DFT results

triclinic Nb2SiTe4 (space group No. 2) | HSE | calculated band gap 0.37 eV; vs observed: Nb2SiTe4 (monoclinic layered, P21/c): band gap = 0.39 eV (77 K, scanning tunnelling spectroscopy)
demicheleite-(I) (BiIS) (space group No. 62), temperature: 900, bands: hse06, carriers: electrons, doping: 19 | phonons at Γ and the response to a field (r2SCAN) | AMSET input static dielectric constant ε_0 42.7 | effective polar phonon energy 13 meV